Calculated properties

Crystal & Space group & System & Functional & Volume [Å³ per atom] & lab value \\
\hline
SnGe$_{2}$Cl$_{6}$ & P$\bar{3}$1m & - & r²SCAN+rVV10 & 26.9 & - \\
Zr$_{2}$NbSb & I$\bar{4}$2m & - & r2SCAN & 21.5 & - \\
InVO$_{4}$ (indium orthovanadate) & Cmm2 & spin-paired calculation & r²SCAN+rVV10 & 11.7 & InVO4 (Cmcm): volume 13.53 Å³/atom (diffraction) \\
α-tin monotelluride & - & - & rev-vdW-DF2 & 32.4 & SnTe (Fm-3m): volume 31.45 Å³/atom (diffraction) \\
PtBe & P4/mmm & - & r2SCAN & 11.4 & - \\
HgZnSe$_{2}$ & P$\bar{4}$m2 & - & r²SCAN+rVV10 & 25.5 & - \\
L-antimony(III) oxide fluoride & - & - & r²SCAN+rVV10 & 16.1 & volume 16.62 Å³/atom (diffraction) \\
Sr$_{2}$AcCu$_{3}$O$_{6}$ & C2/m & - & r²SCAN+rVV10 & 13.5 & - \\
TiO(SeO3) & P21/c & - & HSE06 & 13.1 & - \\
KPdH$_{4}$ & P4/mmm & - & r2SCAN & 11.0 & - \\
Cs$_{2}$NiSb$_{2}$ & Cmmm & - & r²SCAN+rVV10 & 36.0 & - \\
LiPdGa2 & Fm-3m & - & r2SCAN & 14.2 & volume 13.87 Å³/atom (diffraction) \\